Task: estimate the MACE-MPA-0 (machine-learned potential) result for Si$_2$CGe (R3m) (-0.5% strain applied along the [0001] axis).
Answer: atomic volume 14.9 Å³ per atom

As measured, La (P63/mmc) has a volume of 37.42 Å³/atom (diffraction).
Q: What does GGA-PBE give for dhcp lanthanum (P6$_3$/mmc) (initial structure: P63/mmc)?
A: The atomic volume is 37.6 Å³ per atom.

Task: estimate the WC result for a sheet of TaSe2 (+3% uniaxial strain along a shortest lattice vector).
Answer: density of electronic states g(E) within roughly 0.2 eV on either side of the Fermi level 0.779 states/eV per atom

Task: estimate the r²SCAN result for B3P2As (I-4m2) (+1% uniaxial strain along [100], other dimensions held).
Answer: lowest ω$_{opt}$(Γ) (< 0 if imaginary) 220.2 cm-1

Q: What does PBE+U give for SrCo$_2$Ti$_2$O$_8$ (R$\bar{3}$)?
A: The formation energy from the elements is -2.56 eV/atom.

Task: estimate the PET-MAD-S 1.6 (machine-learned potential) result for Sn2Pb3CGe4 (R3m).
Answer: elastic stiffness coefficient c$_{44}$ 20.94 GPa, ν$_H$ 0.312, polycrystalline longitudinal sound velocity 3.500 km/s, speed of sound (shear waves, polycrystal) 1.831 km/s and Debye characteristic temperature from elastic data 200.3 K

Task: estimate the GGA-PBEsol result for YScGaN$_3$ (P3m1).
Answer: theoretical minimum direct energy gap 1.717 eV

Q: What does GGA-PBE give for Ti$_2$RuAlO$_6$ (C2/m) (under 12 GPa)?
A: The density of electronic states g(E) within roughly 0.2 eV on either side of the Fermi level is 0.687 states/eV per atom and the spin polarisation in the vicinity of the Fermi level is 65.57 %.